Computed values

Q: What does DFT-r2SCAN give for LaMnAsBi (#139)?
A: The net magnetic moment is 0.00 μB/atom.

Task: estimate the DFT-PBEsol result for Ni₄Co₃Ge₄ (#156).
Answer: formation energy -0.26 eV/atom

Task: estimate the DFT-PBE result for ZnBe₃O₄ (#38) (under uniaxial strain of +2.25% in the [010] direction).
Answer: lattice constant a 2.787 Å, lattice constant b 6.946 Å, lattice constant c 7.237 Å, density 3.707 g/cm³, mean distance to the nearest neighbour 1.670 Å and shortest distance from Zn to its first shell of neighbours 1.903 Å

Task: estimate the DFT-PBE result for SnCuAg₂ (#25) (at 10 GPa).
Answer: volume 16.4 Å³/atom

Q: What does WC give for Ni₃Pt (#47) (under uniaxial strain of +1.6% in the [010] direction)?
A: The net magnetic moment is 0.58 μB/atom.
Measurements on unstrained Ni0.75Pt0.25 (alloy) find a saturation moment per atom of 0.44 μB.

Task: estimate the RPBE result for Rb₂Se₃ (#36) (under uniaxial strain of -0.75% in the [010] direction).
Answer: mean electron effective mass 0.48 m_e

Task: estimate the optB88-vdW result for 2H-molybdenum ditelluride (#194) (under biaxial strain of +1.5% in the (0001) plane).
Answer: mean electron effective mass 0.81 m_e

Task: estimate the PBE+U result for FeMnIn₂O₆ (#14).
Answer: largest spin moment on one atom 4.290 μB

Task: estimate the DFT-PBEsol result for Ta2NS (Amm2).
Answer: longest distance from N to its first shell of neighbours 2.291 Å

Q: What does DFT-PBEsol give for PbZnS2 (R-3m)?
A: The volume is 20.3 Å³/atom.

Q: What does rigid-ion Morse (force field) give for Ca2TiSiO6 (P4/mmm)?
A: The shear modulus (Hill average) is 108.0 GPa, the Young's modulus (Hill average) is 275.2 GPa, the elastic constant C11 is 387.8 GPa, the elastic constant C12 is 74.32 GPa, the elastic constant C13 is 154.0 GPa and the elastic constant C33 is 291.0 GPa.
In the lab, Ca2TiSiO6 (Fm-3m) shows a shear modulus of 109 GPa (ultrasonic interferometry).

Task: estimate the DFT-PBEsol result for InGaO₃ (#155) (remark: doubtful).
Answer: hole mass (harmonic mean over directions) 2.157 m_e

Task: estimate the SevenNet-l3i5 (machine-learned potential) result for AuScO3 (C2/c) (remark: without LO-TO splitting).
Answer: highest zone-center phonon frequency 590 cm-1

Task: estimate the DFT-PBEsol result for ZrHf₂Dy (#25).
Answer: net magnetic moment 1.20 μB/atom

Task: estimate the DFT-r2SCAN result for MoW₃ (#65).
Answer: formation energy 0.01 eV/atom

Q: What does DFT-PBEsol give for AlCu2InO4 (P-3m1)?
A: The mean electron effective mass is 0.54 m_e.

Task: estimate the DFT-PBE result for NbHf₂TiO₈ (#3).
Answer: largest spin moment on one atom 0.351 μB

Task: estimate the MACE-MPA-0 (machine-learned potential) result for NaCl-type lanthanum nitride (under biaxial strain of +2% in the (001) plane).
Answer: energy relative to the unstrained cell 8.505 meV/atom and mean in-plane stress, positive in tension 3.477 GPa

Q: What does DFT-PBE give for InSc₃Y₂As₆ (#8)?
A: The density is 5.352 g/cm³, the mean distance to the nearest neighbour is 2.789 Å, the lattice constant a is 17.49 Å, the lattice constant b is 3.999 Å, the lattice constant c is 7.988 Å and the β of the conventional cell is 103.1 °.

Q: What does rev-vdW-DF2 give for SnCdO₂ (#99)?
A: The formation energy is -1.12 eV/atom.

Task: estimate the rev-vdW-DF2 result for rhombohedral cesium germanium tribromide (strained +0.75% in shear between [0001] and [112̄0]).
Answer: calculated band gap 0.60 eV

Q: What does SCAN give for WZrN₂ (#166)?
A: The density of states within about 0.2 eV of the Fermi level is 0.440 states/eV per atom and the mean Fermi velocity is 6.246 10⁵ m/s.

Task: estimate the r2SCAN+rVV10 result for lead(II) sulfide (#194) (B4-type starting model).
Answer: density 6.213 g/cm³, mean distance to the nearest neighbour 2.871 Å, lattice constant a 4.973 Å, lattice constant c 5.972 Å and shortest distance from Pb to another atom 2.871 Å
When PbS (cubic, Fm-3m) is measured, the density is 7500 kg/m³ (299 K).

Task: estimate the EAM (force field) result for Mo₃W (#10) (under uniaxial strain of +2.4% in the [001] direction).
Answer: energy relative to the unstrained cell 9.547 meV/atom and uniaxial stress, positive in tension 8.015 GPa

Q: What does DFT-r2SCAN give for MnRb₂Ge₂O₆ (#20)?
A: The largest spin moment on one atom is 4.470 μB.

Q: What does PET-MAD-S 1.6 (machine-learned potential) give for NiSnSe (P213) (-2% biaxial strain in the (111) plane)?
A: The volume is 18.1 Å³/atom.

Task: estimate the DFT (LDA) result for LiInO (#123).
Answer: bulk modulus 86 GPa

Q: What does LAK give for NbInS₄ (#166)?
A: The density of states within about 0.2 eV of the Fermi level is 0.431 states/eV per atom.

Q: What does DFT-PBEsol give for FeMnCa₂Si₂ (#115) (strained +2.25% in shear between [001] and [100])?
A: The density of states within about 0.2 eV of the Fermi level is 0.648 states/eV per atom, the spin polarisation near the Fermi level is -12.81 %, the largest spin moment on one atom is 2.064 μB, the energy relative to the unstrained cell is 1.308 meV/atom and the shear stress is 0.985 GPa.

Q: What does DFT-PBE give for PdBe (#221) (cell parameters taken from MnPd)?
A: The density of states within about 0.4 eV of the Fermi level is 0.425 states/eV per atom, the Drude plasma energy (mean over directions) is 6.493 eV and the resistivity times mean free path, ρλ (mean over directions) is 8.626 10⁻¹⁶ Ω m².

Task: estimate the DFT-PBEsol result for ZrCaC₄ (#2) (under biaxial strain of +3.6% in the (001) plane).
Answer: lattice constant a 3.642 Å, lattice constant b 4.056 Å, lattice constant c 6.214 Å, density 3.800 g/cm³, mean distance to the nearest neighbour 1.666 Å and shortest distance from Zr to its first shell of neighbours 2.284 Å

Q: What does PET-MAD-S 1.6 (machine-learned potential) give for SnZnSSe (P-6m2) (remark: doubtful: it includes the strain energy of another functional's geometry)?
A: The formation energy is -0.55 eV/atom.